DFT results

* RbNbSBr₄ in C2: r2SCAN+rVV10 volume 31 Å³/atom
* Zr2TaMo in P4mm: r²SCAN volume 20 Å³/atom
* CsCl-type EuS: r²SCAN volume 23 Å³/atom [experimental value: EuS (Fm-3m): volume 26.58 Å³/atom (diffraction)]
* FeRuSb₄ in P2/m: r²SCAN volume 21 Å³/atom
* IrZnSn in P4/nmm: r²SCAN volume 18 Å³/atom
* Ti₃VPt₁₂ in P4/mmm: r²SCAN volume 15 Å³/atom
* Ag₅V₁₂O₃₂ in Cm: r2SCAN+U volume 13 Å³/atom
* K₂PuO₂Cl₄ in C2/m: r2SCAN+rVV10 volume 24 Å³/atom